{"formula": "Sc3IrB7", "sg": "Cmcm", "xc": "r²SCAN", "mean atomic volume [A^3/atom]": 10.2}
{"formula": "SrSn5Te6", "sg": "C2/m", "xc": "r2SCAN+rVV10", "mean atomic volume [A^3/atom]": 32.8}
{"formula": "Ba3TeS2", "sg": "Immm", "xc": "r2SCAN+rVV10", "mean atomic volume [A^3/atom]": 36.1}
{"formula": "CsNaMoO4·2H2O", "sg": "P212121", "measured": "volume = 14.47 Å³/atom (295 K, diffraction)", "xc": "r²SCAN", "mean atomic volume [A^3/atom]": 14.3}
{"formula": "Ca2Rh3Bi4", "sg": "Fmmm", "xc": "r²SCAN", "mean atomic volume [A^3/atom]": 24.5}
{"formula": "Ni4CuGa", "sg": "C2/m", "xc": "r²SCAN", "mean atomic volume [A^3/atom]": 11.0}
{"formula": "Ag8TeSe2", "sg": "Cm", "xc": "r²SCAN", "mean atomic volume [A^3/atom]": 21.0}
{"formula": "C4H11ClSi", "sg": "Pna21", "measured": "volume = 10.95 Å³/atom (160 K, diffraction)", "xc": "r2SCAN+rVV10", "mean atomic volume [A^3/atom]": 10.1}